First-principles data

Compound; Space group; Case; Method; Remark; Result; expt.
Li₂RhPtGa₄; #166; -; DFT (PBE); -; density of states within about 0.2 eV of the Fermi energy 0.332 states/eV per atom; -
PdCuAuSn; #25; with the lattice vectors of PdCuNiSn; DFT (PBE); -; density of states within about 0.2 eV of the Fermi energy 0.326 states/eV per atom; -
titanium nitride; -; with the lattice vectors of HfN; PW91; -; "density of states within about 0.2 eV of the Fermi energy 0.579 states/eV per atom; average Fermi velocity 5.511 10⁵ m/s"; -
FeCo₂Ni₂; #139; -; WC; -; "density of states within about 0.2 eV of the Fermi energy 1.106 states/eV per atom; degree of spin polarisation around E_F -69.96 %; largest local spin magnetic moment μ_spin 2.613 μB"; -
NaInB₂C₂; #164; under an applied pressure of 6 GPa; DFT (PBEsol); -; density of states within about 0.2 eV of the Fermi energy 0.219 states/eV per atom; -
Zr₂Ti₂CN₃; #166; biaxially strained by -0.75% in the (0001) plane; r2SCAN meta-GGA; -; "density of states within about 0.2 eV of the Fermi energy 0.322 states/eV per atom; E_strain 2.082 meV/atom; half-trace of the in-plane stress tensor (compression negative) -3.861 GPa"; -
molybdenum; -; -; RPBE; -; "density of states within about 0.2 eV of the Fermi energy 0.629 states/eV per atom; average Fermi velocity 7.694 10⁵ m/s; free-carrier plasma energy averaged over all directions 8.420 eV; ρ_0λ averaged over transport directions 6.168 10⁻¹⁶ Ω m²"; "plasma energy 7.2 eV (295 K, Drude fit); Mo (Im-3m): product of resistivity and mean free path 6.2 10⁻¹⁶ Ω m² (film, 295 K, by Fuchs' model, Fuchs-Sondheimer fit of resistivity against thickness)"
NaAuO2; P-3m1; -; DFT (PBEsol); -; "density of states within about 0.2 eV of the Fermi energy 0.642 states/eV per atom; average Fermi velocity 2.078 10⁵ m/s"; -
MnPtNi₆; #25; -; revPBE; -; "density of states within about 0.2 eV of the Fermi energy 1.330 states/eV per atom; degree of spin polarisation around E_F -60.56 %; largest local spin magnetic moment μ_spin 3.300 μB"; -
Sb2Al2P3As; Amm2; -; revPBE+D3(BJ); -; density of states within about 0.2 eV of the Fermi energy 0.367 states/eV per atom; -
CrTaS₄; #187; biaxially strained by +1.5% in the (0001) plane; r2SCAN meta-GGA; -; density of states within about 0.2 eV of the Fermi energy 0.443 states/eV per atom; -
Ti6SiSb; P-6m2; at 7.5 GPa; r2SCAN meta-GGA; -; density of states within about 0.2 eV of the Fermi energy 0.993 states/eV per atom; -
AgGaSeTe; #156; -; DFT-LDA; -; density of states within about 0.2 eV of the Fermi energy 0.432 states/eV per atom; -
Co₂NiSi₆; #139; biaxially strained by -1.2% in the (001) plane; r2SCAN meta-GGA; -; "density of states within about 0.2 eV of the Fermi energy 0.232 states/eV per atom; E_strain 2.730 meV/atom; half-trace of the in-plane stress tensor (compression negative) -2.862 GPa"; -
Pt₂Sn₃; #194; -; WC; -; density of states within about 0.2 eV of the Fermi energy 0.328 states/eV per atom; -
Ca₂TiMnO₆; #123; -; DFT (PBEsol); "not the ground state; doubtful"; "density of states within about 0.2 eV of the Fermi energy 0.069 states/eV per atom; degree of spin polarisation around E_F 92.32 %"; -
TiWNi₄; #12; biaxially strained by +2% in the (010) plane; DFT (PBE); -; "density of states within about 0.2 eV of the Fermi energy 0.722 states/eV per atom; E_strain 8.808 meV/atom; half-trace of the in-plane stress tensor (compression negative) 5.630 GPa"; -
HfTiTaN₃; #156; -; LDA+SOC; -; density of states within about 0.2 eV of the Fermi energy 0.375 states/eV per atom; -
WVSi2; Pmm2; +2.4% biaxial strain in the (010) plane; PBEsol+SOC; -; "density of states within about 0.2 eV of the Fermi energy 0.621 states/eV per atom; average Fermi velocity 3.326 10⁵ m/s"; -
Pt₆GeSi₂; #157; biaxially strained by +1.5% in the (0001) plane; AM05; doubtful: the cell's symmetry or starting geometry may have kept it from a lower structure; density of states within about 0.2 eV of the Fermi energy 0.183 states/eV per atom; -
RuPdPt₂Ge₄; #6; with the lattice vectors of RuPdNi₂Ge₄; DFT (PBE); -; density of states within about 0.2 eV of the Fermi energy 0.338 states/eV per atom; -
Hf₃TiN₄; #221; with the lattice vectors of Hf₃ZrN₄; DFT-LDA; -; density of states within about 0.2 eV of the Fermi energy 0.393 states/eV per atom; -
selenium; #12; -; LDA (VWN); doubtful; density of states within about 0.2 eV of the Fermi energy 0.185 states/eV per atom; -
CoNiSi₄; #166; +1.5% axial strain along [0001] at fixed cross-section; DFT (PBEsol); -; "density of states within about 0.2 eV of the Fermi energy 0.185 states/eV per atom; E_strain 2.865 meV/atom; σ_uniaxial (tensile > 0) 4.861 GPa"; -